Computed values

As measured, unstrained Te (P3221) has a volume of 33.77 Å³/atom (diffraction). We ran DFT (r2SCAN) on trigonal Te (P3121) (+1% biaxial strain in the (0001) plane) and found that its cell volume per atom is 36.5 Å3/atom.